According to hybrid DFT (HSE06), trigonal C5 Si3 Ta2 (P3m1, no. 156) (-2.25% uniaxial strain along [0001]) has a V/N of 11.7 Å^3/atom. At the r2SCAN+rVV10 level, rhombohedral Mo1 S2 (R-3m, no. 166) (remark: without LO-TO splitting) shows a highest optical phonon frequency at Γ of 401 cm⁻¹. When Mo1 S2 (P63/mmc) is measured, the highest zone-centre phonon is 470 cm⁻¹ (300 K, infrared reflectivity). According to DFT-PBEsol, rhombohedral Cl6 Na1 V1 (R-3, no. 148) has an elastic stiffness constant C33 of 31.08 GPa, an elastic stiffness constant C44 of 4.53 GPa, a Poisson's ratio (Voigt–Reuss–Hill average) of 0.288, a polycrystalline P-wave velocity of 2.133 km/s, a shear sound speed (polycrystalline) of 1.164 km/s and a Debye characteristic temperature from elastic data of 130.7 K. According to DFT-PBEsol, InSb-IV (Cmcm, no. 63) (-1.2% uniaxial strain along [100]) (remark: without LO-TO splitting) has a highest optical phonon frequency at Γ of 144 cm⁻¹. In experiments on unstrained InSb (zincblende, F-43m), the highest zone-centre phonon is 179.6 cm⁻¹ (300 K, polarized micro-Raman). According to PBEsol+SOC, MnCuPt8 (P4/m) (remark: not the ground state) has a total magnetic moment per atom of 0.44 μ_B/atom. At the DFT-PBEsol level, Ti4Mo (C2/m) shows a softest optical mode frequency at q = 0 (negative if unstable) of 118.3 cm⁻¹. According to DFT (r2SCAN), monoclinic Au4 Ba2 Li1 Mg1 Zn4 (C2/m, no. 12) has a D(E) averaged from about 0.4 eV below to about 0.4 eV above EF of 0.432 states/eV per atom. At the DFT (r2SCAN) level, rhombohedral Al1 As3 Ga4 P2 (R3m, no. 160) shows a V/N of 21.8 Å^3/atom. According to DFT (r2SCAN), trigonal Al1 As2 In3 Sb2 (P3m1, no. 156) (+2% uniaxial strain along [0001]) (remark: without LO-TO splitting) has a highest optical phonon frequency at Γ of 329 cm⁻¹. At the DFT (r2SCAN) level, cubic Ir1 Mg1 Ni1 Sc1 (F-43m, no. 216) (on the lattice of MgScIrRh) shows an average distance from each atom to its closest neighbor of 2.732 Å and a ⟨dNN⟩ (Ni site, 8-fold coordination) of 2.732 Å. At the DFT (r2SCAN) level, orthorhombic Al1 Ge1 Nb2 Si1 (Imm2, no. 44) shows a V/N of 15.9 Å^3/atom. At the RS-DDH level, trigonal As1 Bi1 Ca1 O6 (P312, no. 149) shows a computed band gap Eg of 4.01 eV. At the PBEsol+D3(BJ) level, cubic Ag3 F1 O4 S1 (P-43m, no. 215) (at 8 GPa) shows a V/N of 12.2 Å^3/atom. According to DFT (r2SCAN), monoclinic Ge1 I2 Sr4 Te1 (P2/m, no. 10) has an electron effective mass m* of 0.37 m₀. At the DFT (r2SCAN) level, rhombohedral F6 Sr1 Ti1 (R-3m, no. 166) shows a V/N of 12.9 Å^3/atom. According to DFT (r2SCAN), orthorhombic Al1 As2 B2 P1 (Imm2, no. 44) (at 15 GPa) has a computed Eg^dir of 1.364 eV.